SnPbSe2 (100) (space group P4/nmm, #129), 4.3 Å film by PBEsol → electron affinity 3.38 eV
PbCsCl2Br perovskite (space group P4/mmm, #123) by PBEsol → lattice constant a 5.614 Å, lattice constant c 5.891 Å, density 4.390 g/cm³, mean distance to the nearest neighbour 3.067 Å, mean distance from Cl to its 2 nearest neighbours 2.807 Å
Zn4SeS3 (space group P-43m) by MACE-MPA-0 (machine-learned potential) → volume 21.1 Å³ per atom
MnSeO3 (space group Pnma, #62) by PBEsol (remark: not the ground state) → magnetic moment 1.00 μB per atom
nevskite (BiSe) (space group P-3m1), neutral Bi vacancy (site 2 of 3), 36-atom cell by PBE+D3(BJ) → calculated gap between filled and empty levels 0.000 eV
beta-FeB (space group Pnma), (010) surface, 8.8 Å film by PBEsol → density of states within about 0.2 eV of the Fermi level 0.891 states/eV per atom, spin polarisation near the Fermi level -54.70 %, largest spin moment on one atom 1.634 μB
Hg3Zn3S4Se2 (space group P1, #1) by PBEsol → volume 23.1 Å³ per atom
Sn2S3Se (space group Cm, #8) by r2SCAN+D3(BJ) → lattice constant a 24.95 Å, lattice constant b 3.704 Å, lattice constant c 6.403 Å
PdNiGe2 (space group Pmn2_1, #31) by optB86b-vdW → density of states within about 0.2 eV of the Fermi level 0.289 states/eV per atom
Cd4SSe3 (space group Cm), (010) surface, 8.7 Å film by PBE → surface energy 0.24 J/m²
BiSbTe3 (100) (space group Immm, #71), 6.8 Å film by PBE (remark: doubtful) → density of states within about 0.2 eV of the Fermi level 0.388 states/eV per atom
BN (space group P-6m2, #187) by PBE0 → calculated band gap 6.38 eV; vs experiment: optical gap 6.04 eV (deep-UV cryogenic micro-photoluminescence of the exciton)